Experimentally, LiO (P63/mmc) at ambient pressure has a volume of 8.47 Å³/atom (diffraction). When LiO in No. 187 (at a pressure of 4 GPa) is calculated with r2SCAN meta-GGA, the cell volume per atom is 7.8 Å³ per atom.
We ran DFT (PBEsol) on Pb2SeTe in P3m1 (at 0.5 GPa) and found that its cell volume per atom is 37.8 Å³ per atom.
When Cd5STe4 in Imm2 is calculated with MACE-MPA-0 (machine-learned potential), the cell volume per atom is 34.3 Å³ per atom.
When ScFe4Au in No. 216 is calculated with r2SCAN+rVV10, the cell volume per atom is 13.9 Å³ per atom.
When ordered Hf0.5Zr0.5GeO4 in No. 8 (at a pressure of 10 GPa) is calculated with DFT (PBEsol), the cell volume per atom is 11.7 Å³ per atom.
When Ag2CuSiTe4 in No. 121 (+1% [001] uniaxial strain) is calculated with PET-OMAD-S (machine-learned potential), the cell volume per atom is 28.0 Å³ per atom.
We ran MACE-MPA-0 (machine-learned potential) on MgRh2B2 in No. 139 and found that its cell volume per atom is 11.8 Å³ per atom.
We ran r2SCAN meta-GGA on TiRu2RhAl2 in No. 65 and found that its cell volume per atom is 13.6 Å³ per atom.
We ran r2SCAN+rVV10 on BeZn3S4 in I-42m and found that its cell volume per atom is 18.0 Å³ per atom.
We ran SCAN+rVV10 on Zr3Pt in No. 223 and found that its cell volume per atom is 19.7 Å³ per atom.
When TiAg5 in No. 189 is calculated with r2SCAN meta-GGA, the cell volume per atom is 17.0 Å³ per atom.
We ran MS-PBEl on Ca2Pt3Au3Al4 in No. 65 and found that its cell volume per atom is 18.4 Å³ per atom.
When RuCu8 in No. 139 is calculated with MACE-MPA-0 (machine-learned potential), the cell volume per atom is 12.3 Å³ per atom.
We ran PET-MAD-S 1.6 (machine-learned potential) on CaLaIrGa in No. 38 and found that its cell volume per atom is 24.9 Å³ per atom.
When LaPdGa5 in No. 123 is calculated with DFT (PBEsol), the cell volume per atom is 19.3 Å³ per atom.
In the lab, Na3MoO3F3 (R3) shows a volume of 13.31 Å³/atom (diffraction). We ran DFT-LDA on Na3MoO3F3 in No. 146 and found that its cell volume per atom is 12.3 Å³ per atom.